Task: estimate the r2SCAN meta-GGA result for tetragonal HfPd (space group P4/nmm, no. 129).
Answer: lattice constant a 3.402 Å, lattice constant c 6.279 Å, density 13.02 g/cm³ and mean distance to the nearest neighbour 2.748 Å

Q: What does r2SCAN meta-GGA give for orthorhombic Cu2HgGeS2Te2 (space group Fmm2, no. 42) (biaxially strained by -1.6% in the (010) plane)?
A: The lattice constant a is 8.152 Å, the lattice constant b is 8.425 Å, the lattice constant c is 11.02 Å, the density is 6.313 g/cm³, the mean distance to the nearest neighbour is 2.406 Å and the shortest distance from Cu to its first shell of neighbours is 2.321 Å.

Q: What does r²SCAN+D3(BJ) give for hexagonal NbSnS2Se2 (space group P-6m2, no. 187) (0.5 GPa)?
A: The lattice constant a is 3.518 Å, the lattice constant c is 12.22 Å, the density is 5.502 g/cm³, the mean distance to the nearest neighbour is 2.603 Å, the shortest distance from Se to its first shell of neighbours is 2.686 Å and the longest distance from Se to its first shell of neighbours is 2.686 Å.

Q: What does r2SCAN meta-GGA give for orthorhombic Zn2PtO4 (space group Cmmm, no. 65)?
A: The lattice constant a is 5.995 Å, the lattice constant b is 8.663 Å, the lattice constant c is 3.064 Å, the density is 8.134 g/cm³, the mean distance to the nearest neighbour is 2.055 Å and the mean distance from Zn to its 6 nearest neighbours is 2.157 Å.

Task: estimate the HSE06 hybrid DFT result for monoclinic ordered Ga0.4Al0.6As (space group Cm, no. 8) (uniaxial [100] strain of -1.6%).
Answer: lattice constant a 13.11 Å, lattice constant b 4.027 Å, lattice constant c 9.831 Å, density 4.347 g/cm³, mean distance to the nearest neighbour 2.442 Å and shortest distance from Al to its first shell of neighbours 2.440 Å

Q: What does HSE06 hybrid DFT give for CaCuTeF (space group P4/nmm)?
A: The lattice constant a is 4.085 Å, the lattice constant c is 9.175 Å, the density is 5.429 g/cm³, the mean distance to the nearest neighbour is 2.527 Å, the shortest distance from Te to its first shell of neighbours is 2.663 Å and the longest distance from Te to its first shell of neighbours is 2.663 Å.

Task: estimate the r2SCAN meta-GGA result for tetragonal SrInN (space group P4/nmm, no. 129).
Answer: lattice constant a 3.878 Å, lattice constant c 8.309 Å, density 5.752 g/cm³, mean distance to the nearest neighbour 2.229 Å and mean distance from Sr to its 5 nearest neighbours 2.708 Å

Q: What does r2SCAN meta-GGA give for orthorhombic Zr2CrPt (space group Cmmm, no. 65)?
A: The lattice constant a is 4.687 Å, the lattice constant b is 4.688 Å, the lattice constant c is 6.483 Å, the density is 10.01 g/cm³, the mean distance to the nearest neighbour is 2.835 Å and the mean distance from Pt to its 14 nearest neighbours is 3.055 Å.

As measured, SnC2N2S2 (P-1) has a = 4.924 Å (single crystal, single-crystal X-ray diffraction, on the paper's own axes).
Task: estimate the r²SCAN+rVV10 result for triclinic SnC2N2S2 (space group P-1, no. 2) (remark: doubtful: two programs disagree under rVV10).
Answer: lattice constant a 4.823 Å

When unstrained HfB2 (P6/mmm) is measured, the density is 11.2 g/cm³ (ceramic, bulk density). When unstrained HfB2 (hexagonal, P6/mmm) is measured, a = 3.141 Å.
Task: estimate the r2SCAN meta-GGA result for AlB2-type HfB2 (uniaxial [1-100] strain of +2%).
Answer: lattice constant a 3.182 Å, lattice constant c 3.463 Å, density 11.06 g/cm³, mean distance to the nearest neighbour 2.048 Å, shortest distance from Hf to its first shell of neighbours 2.512 Å and longest distance from Hf to its first shell of neighbours 2.530 Å

When MgSiAs2 (I-42d) is measured, a = 5.908, c = 10.6 Å.
Task: estimate the r2SCAN meta-GGA result for chalcopyrite MgSiAs2.
Answer: lattice constant a 5.912 Å, lattice constant c 10.70 Å, density 3.592 g/cm³, mean distance to the nearest neighbour 2.424 Å and mean distance from Si to its 4 nearest neighbours 2.360 Å

Task: estimate the DFT (PBEsol) result for monoclinic Ag2AuCoO4 (space group Pm, no. 6) (remark: doubtful).
Answer: lattice constant a 3.683 Å

Q: What does r2SCAN meta-GGA give for tetragonal FeIr2Rh (space group I-4m2, no. 119) (4 GPa)?
A: The lattice constant a is 3.783 Å, the lattice constant c is 7.535 Å, the density is 16.73 g/cm³ and the mean distance to the nearest neighbour is 2.670 Å.

Q: What does r2SCAN meta-GGA give for tetragonal ordered Mg0.5Zn0.5O (space group P-4m2, no. 115) (3 GPa)?
A: The lattice constant a is 3.218 Å, the lattice constant c is 4.468 Å, the density is 4.366 g/cm³, the mean distance to the nearest neighbour is 1.953 Å, the shortest distance from Zn to its first shell of neighbours is 1.970 Å and the longest distance from Zn to its first shell of neighbours is 1.970 Å.

Experiment gives YAgSe2 (orthorhombic, AgErSe2 type, P212121) a density of 5.79 g/cm³ (X-ray density).
Q: What does r2SCAN meta-GGA give for orthorhombic YAgSe2 (space group Pmm2, no. 25)?
A: The lattice constant a is 4.205 Å, the lattice constant b is 5.455 Å, the lattice constant c is 4.145 Å, the density is 6.197 g/cm³ and the mean distance to the nearest neighbour is 2.748 Å.

Q: What does r2SCAN meta-GGA give for orthorhombic ordered CaSe0.25Te0.75 (space group Cmmm, no. 65)?
A: The lattice constant a is 8.890 Å, the lattice constant b is 12.56 Å, the lattice constant c is 4.440 Å, the density is 4.167 g/cm³ and the mean distance to the nearest neighbour is 3.106 Å.